Calculated properties

We ran r2SCAN on orthorhombic lead lutetium oxide (PbLu2O4) (Cmcm, No. 63) and found that its volume is 14.5 Å³/atom.

When monoclinic ordered Ga0.75Al0.25P0.25Sb0.75 (Cm, No. 8) (-1% biaxial strain in the (010) plane) is calculated with PET-OMat-S (machine-learned potential), the volume is 27.1 Å³/atom.

When tetragonal Mg4PbSeTe4 (I4/mmm, No. 139) (at 4 GPa) is calculated with r2SCAN (remark: doubtful), the static permittivity is 25.7.

When tetragonal BiIn2Ni4Ti4Sb (I-4, No. 82) is calculated with GW (G0W0@r2SCAN), the theoretical smallest direct gap is 0.782 eV.

When tetragonal Mg4GeS5 (I4, No. 79) is calculated with r2SCAN, the volume is 18.2 Å³/atom.

We ran PBEsol+D3(BJ) on CaO (Cmcm) and found that its volume is 14.3 Å³/atom. In the lab, CaO (Fm-3m) shows a volume of 13.92 Å³/atom (300 K, diffraction).

When tetragonal Na3H2At (I4/mmm, No. 139) is calculated with r2SCAN, the volume is 21.1 Å³/atom.

We ran PBEsol on trigonal PtRbO6I (P312, No. 149) (+1.6% biaxial strain in the (11-20) plane) and found that its static permittivity is 7.5.

We ran PBEsol on trigonal vanadium zirconium titanium nitride (VZr3Ti2N6) (P-3m1, No. 164) and found that its lowest optical phonon at the zone centre (negative if imaginary) is 107.6 cm⁻¹.

We ran SOGGA on KLaS2 (R-3m) (+3% uniaxial strain along [1-100]) and found that its energy relative to the unstrained cell is 5.231 meV/atom and its uniaxial stress, positive in tension is 2.071 GPa.

We ran r2SCAN on AuAgF6 (R-3) (remark: doubtful: two programs disagree under PBEsol) and found that its theoretical band gap is 0.79 eV.

We ran HSE06 on orthorhombic tantalum hafnium carbide (Ta3HfC4) (Pmmm, No. 47) and found that its bulk modulus is 324 GPa.

We ran PBEsol on trigonal CsGeSb (P3m1, No. 156) and found that its volume is 34.6 Å³/atom.

We ran r2SCAN on monoclinic Y2CaS3O (Cm, No. 8) and found that its theoretical smallest direct gap is 2.992 eV.

We ran vdW-DF-cx on tetragonal cadmium zinc sulfide (CdZn2S3) (I-4m2, No. 119) and found that its volume is 21.7 Å³/atom.

When cubic magnesium aluminum nitride (Mg6Al2N) (Fm-3m, No. 225) is calculated with rev-vdW-DF2, the density of states within about 0.2 eV of the Fermi level is 0.445 states/eV per atom.